DFT results

1. GaIn2PAs2 (I-4m2): PET-MAD-S 1.6 (machine-learned potential) lowest optical phonon at the zone centre (negative if imaginary) 62.58 cm⁻¹
2. InPtMn (P6$_{3}$/mmc, No. 194): DFT (PBE) volume 17.5 Å³/atom
3. ordered CdSe$_{0.5}$Te$_{0.5}$ (P3m1, No. 156), +3% equibiaxial strain in (0001): PET-OMat-S (machine-learned potential) (remark: without LO-TO splitting) highest zone-center phonon frequency 159 cm-1
4. MoNbSe$_{4}$ (P$\bar{6}$m2, No. 187), -2.4% equibiaxial strain in (0001): GFN1-xTB (tight binding) (remark: doubtful: it relaxed to a cell whose proportions differ from the given one's by over 8%) volume 18.0 Å³/atom
5. InGaZnO4 (R3m): BLYP mean electron effective mass 0.16 m_e; vs lab value: InGaZnO4 (amorphous): electron mass = 0.34 m_e
6. ordered Sn$_{0.5}$Ge$_{0.5}$Te (Pmn2$_{1}$, No. 31): r²SCAN+rVV10 (remark: doubtful: it includes the strain energy of another functional's geometry) formation energy -0.13 eV/atom
7. InGa3N4 (Cm): GLLB-SC calculated band gap 1.75 eV; vs lab value: InGa3N4 (alloy, P63mc): band gap = 2.55 eV (film, 105 nm, 295 K, optical transmission)
8. BiCu$_{2}$Sb (P$\bar{6}$m2, No. 187), -1% equibiaxial strain in (0001): BLYP calculated band gap 0.00 eV
9. praseodymium cuprate (I4/mmm, No. 139): revTPSS net magnetic moment 0.50 μB/atom
10. VFe$_{2}$Rb$_{5}$O$_{6}$ (I$\bar{4}$2d, No. 122): r2SCAN meta-GGA largest spin moment on one atom 3.470 μB
11. half-Heusler zirconium nickel stannide, +2% equibiaxial strain in (001): DFT-LDA lowest optical phonon at the zone centre (negative if imaginary) 186.3 cm⁻¹
12. ordered MoS$_{1.5}$Te$_{0.5}$ (P3m1, No. 156): DFT (PBE) calculated smallest direct gap 0.877 eV